Calculated properties

According to HSE06@PBE, a sheet of Hf2SSe3 (+1.5% biaxial strain in its plane) has a calculated direct band gap of 1.774 eV.

According to vdW-DF, Na₃LiI₄ (space group P4̄3m) has an elastic tensor component C44 of 4.62 GPa.

According to rigid-ion Morse (force field), AlScO₃ (space group Pnma) has a V/N of 10 A^3/atom. As measured, it has a volume of 9.30 Å³/atom (293 K, diffraction).

According to DFT-LDA, FeO (space group I4̄m2) (4.5 GPa) (remark: doubtful) has a V/N of 10 A^3/atom. In experiments on FeO (R-3m) at ambient pressure, the volume is 10.07 Å³/atom (8 K, diffraction).

At the DFT (PBEsol) level, Ni₃Sn₂Bi₂ (space group C2/m) shows a V/N of 19 A^3/atom.

According to SevenNet-0 (machine-learned potential), alpha-quartz GeO2 (space group P3221) (+3% biaxial strain in the (0001) plane) has a V/N of 15 A^3/atom. In experiments on unstrained GeO2 (P3221), the volume is 13.53 Å³/atom (diffraction).

According to r2SCAN meta-GGA, delta-HfN has a DOS within ~0.2 eV of E_F of 0.294 states/eV per atom.

At the DFT (PBE) level, WMoO₆ (space group P2₁/m) (4 GPa) shows a unit-cell edge length a of 6.621 Å, a b-axis lattice constant of 5.288 Å, a unit cell dimension c of 6.621 Å, a ρ of 5.598 g/cm³, an avg. NN distance r_NN of 1.809 Å and a maximum first-shell O–neighbour separation r_max of 1.899 Å.

At the DFT (PBE) level, In₃AlN₃As (space group R3m) shows a heat of formation of -0.1 eV atom⁻¹.

According to DFT (PBEsol), Sr₂ZrRuO₆ (space group I4/m) ((001)-plane biaxial strain: -3%) has a V/N of 12 A^3/atom.

According to DFT-LDA, Mg2Co (space group P6222) has a DOS within ~0.4 eV of E_F of 0.729 states/eV per atom, a spin polarization around the Fermi energy of -36.55 % and a largest atomic spin magnetic moment of 0.974 Bohr magnetons.

At the HSE06 hybrid DFT level, InSe (space group P63/mmc) shows a calculated E_g of 0.0 eV. Experiment gives InSe (phase not stated) a band gap of 1.19 eV (single crystal, 293 K).